{"formula": "BaPbZr2O6", "sg": "Cm", "xc": "GW (G0W0 from PBE)", "remark": "doubtful: the step to a band edge, which was taken from another method's bands, may not hold here", "calculated E_g^dir [eV]": 5.095}
{"formula": "K3Cl2Br", "sg": "P-3m1", "case": "+2% biaxial strain in the (0001) plane", "xc": "SCAN", "directional harmonic mean hole mass ⟨1/m_h*⟩⁻¹ [mₑ]": 1.436}
{"formula": "MgPbS2", "sg": "R3m", "xc": "DFT-PBEsol", "remark": "without LO-TO splitting", "highest Γ-point phonon frequency [cm⁻¹]": 328}
{"formula": "ordered SnS₁.₅Te₀.₅", "sg": "P3m1, No. 156", "xc": "optB88-vdW", "atomic volume [Å3/atom]": 25.9}
{"formula": "Na3CuCl4", "sg": "P-43m", "xc": "MACE-MPA-0 (machine-learned potential)", "atomic volume [Å3/atom]": 27.8}
{"formula": "Al₆AsP₃Sb₂", "sg": "Pm, No. 6", "xc": "SevenNet-0 (machine-learned potential)", "bulk modulus B [GPa]": 69}
{"formula": "rock salt ClLi", "sg": "Fm-3m, No. 225", "case": "+1% uniaxial deformation along [111]", "xc": "DFT-PBE", "remark": "without LO-TO splitting", "highest Γ-point phonon frequency [cm⁻¹]": 174, "experimental value": "ClLi (Fm-3m): highest zone-centre phonon 201 cm⁻¹ (film, far-infrared transmission)"}
{"formula": "ordered In₁.₅Al₀.₅O₃", "sg": "R3, No. 146", "case": "-3.6% (0001) biaxial strain", "xc": "DFT-PBEsol", "strain along the (0001) plane normal [%]": 3.525}